Calculated properties

We ran GGA-PBEsol on Li5Cl4Br [Immm] (at 7.5 GPa) and found that its mean atomic volume is 14.5 Å³ per atom.
When GeSi7 [P-4m2] is calculated with LDA, the mean atomic volume is 20.2 Å³ per atom.
We ran GGA-PBEsol on Si3Ge5 [P3m1] and found that its mean atomic volume is 21.6 Å³ per atom.
We ran Vashishta (force field) on SiO2 [P6222] and found that its mean atomic volume is 13.3 Å³ per atom. Measurements on it find a volume of 13.23 Å³/atom (diffraction).